First-principles data

Ca4H6BrCl [C2/m] (+0.75% biaxial strain in the (010) plane) was studied in r²SCAN (remark: without LO-TO splitting), where its maximum zone-center phonon frequency (no LO-TO splitting) equals 1151 cm⁻¹.
Within PET-OMAD-S+D3(BJ) (machine-learned potential), monoclinic Ga4Se3S [Cm] is found to have a formation energy from the elements of -0.57 eV atom⁻¹.
tetragonal hafnium silicide Hf3Si2 [P4/mbm] (-1% equibiaxial strain in (110)) was studied in r²SCAN, where its wavenumber of the lowest-lying optical phonon at the Brillouin zone centre (negative if imaginary) equals 101.0 cm⁻¹.
Within HSE06, tetragonal zirconium lead oxide ZrPbO4 [I41md] is found to have a calculated minimum direct energy gap of 2.419 eV.
rhombohedral Ga4AlPAs4 [R3m] was studied in r²SCAN, where its formation energy from the elements equals -0.50 eV atom⁻¹.
orthorhombic hafnium vanadium tungsten nitride HfV2WN4 [Pmm2] was studied in PBEsol, where its density of states within about 0.2 eV of the Fermi energy equals 0.407 states/eV per atom, its isotropic shear modulus μ (Hill approximation) equals 199.4 GPa, its Hill Young's modulus EH equals 499.6 GPa, its νH equals 0.253, its polycrystalline longitudinal elastic wave velocity vl equals 7.301 km/s and its aggregate shear-wave velocity VS equals 4.201 km/s.
Within rVV10, triclinic Hf2Se4Br3Cl [P1] is found to have a hole conductivity effective mass (directional harmonic mean) of 1.500 m₀, an isotropic shear modulus μ (Hill approximation) of 14.48 GPa, a Hill Young's modulus EH of 36.73 GPa, a highest Gamma-point phonon wavenumber of the calculated cell of 292.6 cm⁻¹, a formation energy referenced to the P-1 phases of HfSe2Cl2 and HfSe2Br2 of 2.184 meV per atom and a νH of 0.269.
tetragonal potassium rubidium niobium oxide K2RbNbO4 [I-4] was studied in PBEsol, where its me* equals 0.61 m₀.
Within LDA, Sc2GaN3 [Pmmn] (on the lattice of Sc2AlN3) is found to have a calculated minimum direct energy gap of 0.595 eV.
rhombohedral lithium magnesium nitride Li4MgN2 [R-3m] was studied in HSE06 (remark: doubtful), where its hole conductivity effective mass (directional harmonic mean) equals 1.439 m₀.
Within HSE06+D3, PtN2O2 [R-3m] (at 3 GPa) is found to have a lattice parameter a of 3.104 angstrom, a c-axis lattice parameter of 22.71 angstrom, a density of 6.706 g/cm3, a nearest-neighbor distance averaged over all atoms of 1.648 angstrom, a shortest center-to-vertex distance in the Pt coordination polyhedron of 2.012 angstrom and a distance from platinum to the furthest atom in its first coordination sphere of 2.012 angstrom.
Within PET-OMAD-S (machine-learned potential), hexagonal cesium sodium sulfide CsNaS [P63/mmc] is found to have a cell volume per atom of 31.1 Å³/atom. When CsNaS (P4/nmm) is measured, the volume is 30.43 Å³/atom (diffraction).
Within LDA, CaMg2Hg2 [I4/mmm] (on the lattice of CaMg2Au2) (remark: without LO-TO splitting) is found to have a maximum zone-center phonon frequency (no LO-TO splitting) of 345 cm⁻¹.
Within PBEsol, trigonal ruthenium rhodium lead oxide RuRhPbO6 [P312] (under 8 GPa pressure) (remark: doubtful) is found to have a cell volume per atom of 11.8 Å³/atom.
Within r²SCAN, tetragonal beryllium magnesium zinc sulfide BeMg2ZnS4 [P-42m] is found to have a total (electronic + ionic) dielectric constant of 7.4.
monoclinic Ti2PS2 [C2/m] was studied in HISS, where its calculated E_gap equals 0.00 eV.
trigonal TeAsI [P3m1] was studied in rVV10, where its cell volume per atom equals 32.9 Å³/atom.
Within DSH, GaAlB2N4 [Pm] (-3% biaxial strain in the (010) plane) is found to have a calculated minimum direct energy gap of 6.247 eV.
trigonal Sc3Te2Se [P-3m1] (-4.5% axial strain along [0001] at fixed cross-section) was studied in HSE06 (remark: without LO-TO splitting), where its maximum zone-center phonon frequency (no LO-TO splitting) equals 261 cm⁻¹.
tetragonal intermetallic Zr2MoPd [P4/mmm] (lattice parameters set to Ti2MoPd values) was studied in AM05, where its density of states within about 0.2 eV of the Fermi energy equals 0.542 states/eV per atom and its Fermi-surface average of vF equals 3.632 10⁵ m/s.
orthorhombic MgSi2O5 [Cmcm] was studied in N12, where its calculated E_gap equals 4.89 eV.
PdCu7 [Fm-3m] was studied in AM05, where its formation energy from the elements equals -0.05 eV atom⁻¹.
monoclinic cesium rubidium gold antimonide Cs3RbAu2Sb2 [Pm] was studied in r²SCAN, where its hole conductivity effective mass (directional harmonic mean) equals 1.274 m₀.
trigonal magnesium mercury zinc oxide Mg2HgZn3O6 [P3m1] was studied in HSE06, where its formation energy from the elements equals -1.65 eV atom⁻¹.